Computed values

crystal & space group & expt. & method & remark & result \\
\hline
AlSc$_{3}$N$_{4}$ & Cmmm & - & PET-OMat-S (machine-learned potential) & - & isotropic shear modulus μ (Hill approximation) 144.6 GPa; VRH Young's modulus 351.7 GPa; Poisson's ratio (Voigt–Reuss–Hill average) 0.216; polycrystalline longitudinal sound velocity 9.777 km s⁻¹; transverse acoustic velocity v$_{T}$ in polycrystalline form 5.886 km s⁻¹; Debye temperature (elastic) 875.8 K \\
L12 Cu$_{3}$Au & Pm$\bar{3}$m & C11 = 190.7 GPa (fcc, single crystal, ordered), C12 = 138.3 GPa (fcc, single crystal, ordered), C44 = 66.3 GPa (fcc, single crystal, ordered); Cu3Au (fcc, Fm-3m): Young's modulus = 114.74 GPa (polycrystal) & EAM (force field) & - & isotropic shear modulus μ (Hill approximation) 24.35 GPa; VRH Young's modulus 67.80 GPa; C$_{11}$ 116.3 GPa; C$_{12}$ 98.70 GPa; C$_{44}$ 46.64 GPa; Poisson's ratio (Voigt–Reuss–Hill average) 0.392 \\
AgRbS & I4/mmm & - & SevenNet-0+D3(BJ) (machine-learned potential) & - & isotropic shear modulus μ (Hill approximation) 5.93 GPa; VRH Young's modulus 15.11 GPa; C$_{11}$ 17.65 GPa; C$_{12}$ 10.99 GPa; C$_{13}$ 1.24 GPa; C$_{33}$ 40.27 GPa \\
A-type La$_{2}$O$_{3}$ & - & - & DFT (PBE) & - & isotropic shear modulus μ (Hill approximation) 36.78 GPa; VRH Young's modulus 99.66 GPa; C$_{11}$ 197.4 GPa; C$_{12}$ 118.5 GPa; C$_{13}$ 77.97 GPa \\
wurtzite SiGe & - & - & Tersoff (force field) & - & isotropic shear modulus μ (Hill approximation) 56.95 GPa; VRH Young's modulus 140.0 GPa; total energy with respect to the P3m1 structure 1.14 meV/atom \\
VTaN$_{2}$ & Pmm2 & - & PET-MAD-S 1.6 (machine-learned potential) & - & isotropic shear modulus μ (Hill approximation) 241.3 GPa; VRH Young's modulus 568.3 GPa; Poisson's ratio (Voigt–Reuss–Hill average) 0.177; polycrystalline longitudinal sound velocity 7.475 km s⁻¹; transverse acoustic velocity v$_{T}$ in polycrystalline form 4.681 km s⁻¹; Debye temperature (elastic) 717.3 K \\
SiSn & P3m1 & - & GFN1-xTB (tight binding) & - & isotropic shear modulus μ (Hill approximation) 23.51 GPa; VRH Young's modulus 62.47 GPa; C$_{11}$ 95.36 GPa; C$_{12}$ 45.70 GPa; C$_{13}$ 40.65 GPa; C$_{33}$ 102.1 GPa \\
CoPtFe$_{2}$ & Pmmm & - & MACE-MPA-0 (machine-learned potential) & - & isotropic shear modulus μ (Hill approximation) 69.36 GPa; VRH Young's modulus 185.6 GPa \\
Ga$_{3}$InTe$_{4}$ & P3m1 & - & PET-MAD-S 1.6+D3(BJ) (machine-learned potential) & - & isotropic shear modulus μ (Hill approximation) 17.77 GPa; VRH Young's modulus 44.19 GPa; C$_{11}$ 70.08 GPa; C$_{12}$ 19.89 GPa; C$_{13}$ 9.41 GPa; C$_{33}$ 47.78 GPa \\
Sc3InAlN5 & R3m & - & PET-OMat-S (machine-learned potential) & - & isotropic shear modulus μ (Hill approximation) 114.1 GPa; VRH Young's modulus 286.4 GPa; C$_{11}$ 373.9 GPa; C$_{12}$ 124.3 GPa; C$_{13}$ 90.18 GPa; C$_{33}$ 397.8 GPa \\
Sn2PbSi & P3m1 & - & PET-MAD-S 1.6 (machine-learned potential) & - & isotropic shear modulus μ (Hill approximation) 17.90 GPa; VRH Young's modulus 47.22 GPa; C$_{11}$ 67.83 GPa; C$_{12}$ 33.97 GPa; C$_{13}$ 26.58 GPa; C$_{33}$ 81.74 GPa \\
hexagonal diamond Si & - & Si (Fd-3m): shear modulus = 64.1 GPa, Young's modulus = 179 GPa, Vickers hardness = 12 GPa; Si (diamond, Fd-3m): Poisson's ratio = 0.22 (single crystal) & GFN1-xTB (tight binding) & - & isotropic shear modulus μ (Hill approximation) 44.85 GPa; VRH Young's modulus 114.0 GPa; total energy with respect to the diamond structure 17.81 meV/atom; Poisson's ratio (Voigt–Reuss–Hill average) 0.271; Vickers hardness (empirical model) 6.773 GPa \\
TiSiO$_{4}$ & F$\bar{4}$3m & - & DFT (PBE) & - & isotropic shear modulus μ (Hill approximation) 26.04 GPa; VRH Young's modulus 72.49 GPa; Poisson's ratio (Voigt–Reuss–Hill average) 0.392; polycrystalline longitudinal sound velocity 8.890 km s⁻¹; transverse acoustic velocity v$_{T}$ in polycrystalline form 3.748 km s⁻¹ \\
cubic perovskite PbKBr$_{3}$ & - & - & MACE-MPA-0 (machine-learned potential) & - & isotropic shear modulus μ (Hill approximation) 6.76 GPa; VRH Young's modulus 18.20 GPa; C$_{11}$ 42.82 GPa; C$_{12}$ 8.22 GPa; C$_{44}$ 3.16 GPa; Poisson's ratio (Voigt–Reuss–Hill average) 0.346 \\
Hf$_{2}$PbSrO$_{6}$ & P4/mmm & - & MACE-MPA-0 (machine-learned potential) & - & isotropic shear modulus μ (Hill approximation) 90.25 GPa; VRH Young's modulus 229.7 GPa; C$_{11}$ 324.8 GPa; C$_{12}$ 92.87 GPa; C$_{13}$ 89.63 GPa; C$_{33}$ 320.0 GPa \\
MgHg4Se5 & I-4m2 & - & DFT (PBEsol) & - & isotropic shear modulus μ (Hill approximation) 14.17 GPa; VRH Young's modulus 38.85 GPa; C$_{11}$ 75.64 GPa; C$_{12}$ 32.31 GPa; C$_{13}$ 44.94 GPa; C$_{33}$ 58.18 GPa \\
Ni$_{4}$PtFe$_{3}$Mn$_{2}$ & P4mm & - & MACE-MPA-0 (machine-learned potential) & - & isotropic shear modulus μ (Hill approximation) 70.19 GPa; VRH Young's modulus 181.4 GPa; C$_{11}$ 238.3 GPa; C$_{12}$ 40.51 GPa; C$_{13}$ 143.5 GPa; C$_{33}$ 232.5 GPa \\
cubic CaSiO$_{3}$ perovskite & - & - & DFT (PBEsol) & - & isotropic shear modulus μ (Hill approximation) 160.9 GPa; VRH Young's modulus 391.7 GPa; C$_{11}$ 379.3 GPa; C$_{12}$ 156.5 GPa; C$_{44}$ 205.8 GPa \\
Al$_{4}$NiRhRu$_{2}$ & R$\bar{3}$m & - & PET-OMat-S (machine-learned potential) & - & isotropic shear modulus μ (Hill approximation) 109.2 GPa; VRH Young's modulus 274.2 GPa; C$_{11}$ 335.9 GPa; C$_{12}$ 113.8 GPa; C$_{13}$ 109.1 GPa; C$_{33}$ 343.0 GPa \\
PtCu5 & P-3m1 & - & EAM (force field) & - & isotropic shear modulus μ (Hill approximation) 41.33 GPa; VRH Young's modulus 112.7 GPa; C$_{11}$ 210.2 GPa; C$_{12}$ 111.6 GPa; C$_{13}$ 89.98 GPa; C$_{33}$ 236.7 GPa \\
ZnCdO$_{2}$ & P3m1 & - & DFT (PBE) & - & isotropic shear modulus μ (Hill approximation) 26.25 GPa; VRH Young's modulus 72.62 GPa; C$_{11}$ 133.7 GPa; C$_{12}$ 80.52 GPa; C$_{13}$ 83.16 GPa; C$_{33}$ 180.3 GPa \\
Ni$_{3}$HfSi$_{3}$Ge & Pm & - & PET-OMat-S (machine-learned potential) & - & isotropic shear modulus μ (Hill approximation) 48.69 GPa; VRH Young's modulus 130.9 GPa \\
NiCo$_{2}$FeB$_{4}$ & Pm & - & PET-OMat-S (machine-learned potential) & - & isotropic shear modulus μ (Hill approximation) 128.4 GPa; VRH Young's modulus 334.6 GPa \\
CdMgO$_{2}$ & P4/mmm & - & DFT (PBEsol) & - & isotropic shear modulus μ (Hill approximation) 70.57 GPa; VRH Young's modulus 183.1 GPa; C$_{11}$ 250.3 GPa; C$_{12}$ 96.95 GPa; C$_{13}$ 105.4 GPa \\
zinc-blende CdSe & F-43m & CdSe (F-43m): Young's modulus = 53 GPa (film, on GaSb (211)B substrate, nanoindentation); CdSe (P63mc): shear modulus = 15.3 GPa & r2SCAN meta-GGA & - & isotropic shear modulus μ (Hill approximation) 15.35 GPa; VRH Young's modulus 41.95 GPa; C$_{11}$ 63.73 GPa; C$_{12}$ 46.65 GPa; C$_{44}$ 22.72 GPa \\
BaCaZr2O6 & Cmcm & - & rigid-ion Morse (force field) & - & isotropic shear modulus μ (Hill approximation) 91.96 GPa; VRH Young's modulus 232.8 GPa; Poisson's ratio (Voigt–Reuss–Hill average) 0.266; polycrystalline longitudinal sound velocity 7.298 km s⁻¹; transverse acoustic velocity v$_{T}$ in polycrystalline form 4.121 km s⁻¹; Debye temperature (elastic) 566.5 K \\
InSb & - & shear modulus = 22.1 GPa (isotropic average of measured elastic constants), Young's modulus = 61.9 GPa (zincblende, isotropic polycrystal average), C11 = 67.2 GPa (single crystal, 298 K, adiabatic), C12 = 36.5 GPa (300 K), C44 = 31.11 GPa (zinc-blende), Poisson's ratio = 0.27 (sphalerite) & DFT (PBEsol) & - & isotropic shear modulus μ (Hill approximation) 21.33 GPa; VRH Young's modulus 55.10 GPa; C$_{11}$ 62.91 GPa; C$_{12}$ 34.59 GPa; C$_{44}$ 28.07 GPa; Poisson's ratio (Voigt–Reuss–Hill average) 0.291 \\
GaIn$_{2}$Sb$_{3}$ & Imm2 & - & DFT (PBEsol) & doubtful & isotropic shear modulus μ (Hill approximation) 22.03 GPa; VRH Young's modulus 56.90 GPa; Poisson's ratio (Voigt–Reuss–Hill average) 0.291; Vickers hardness (empirical model) 3.327 GPa; polycrystalline longitudinal sound velocity 3.636 km s⁻¹; transverse acoustic velocity v$_{T}$ in polycrystalline form 1.974 km s⁻¹ \\
BAlP$_{2}$ & P$\bar{4}$m2 & - & PET-MAD-S 1.6 (machine-learned potential) & - & isotropic shear modulus μ (Hill approximation) 77.60 GPa; VRH Young's modulus 185.8 GPa; C$_{11}$ 205.1 GPa; C$_{12}$ 21.98 GPa; C$_{13}$ 60.40 GPa; C$_{33}$ 233.8 GPa \\
GaVP & P$\bar{6}$2m & - & MACE-MPA-0 (machine-learned potential) & - & isotropic shear modulus μ (Hill approximation) 19.25 GPa; VRH Young's modulus 54.73 GPa; C$_{11}$ 158.8 GPa; C$_{12}$ 114.1 GPa; C$_{13}$ 85.96 GPa; C$_{33}$ 156.5 GPa \\
Cu$_{6}$RhIr & P$\bar{6}$m2 & - & PET-OMat-S (machine-learned potential) & - & isotropic shear modulus μ (Hill approximation) 48.08 GPa; VRH Young's modulus 131.8 GPa; C$_{11}$ 240.3 GPa; C$_{12}$ 160.5 GPa; C$_{13}$ 113.9 GPa; C$_{33}$ 275.0 GPa \\
NbLuO$_{4}$ & Cmmm & - & MACE-MPA-0 (machine-learned potential) & - & isotropic shear modulus μ (Hill approximation) 77.83 GPa; VRH Young's modulus 202.8 GPa; Poisson's ratio (Voigt–Reuss–Hill average) 0.303; polycrystalline longitudinal sound velocity 6.268 km s⁻¹; transverse acoustic velocity v$_{T}$ in polycrystalline form 3.332 km s⁻¹; Debye temperature (elastic) 470.2 K \\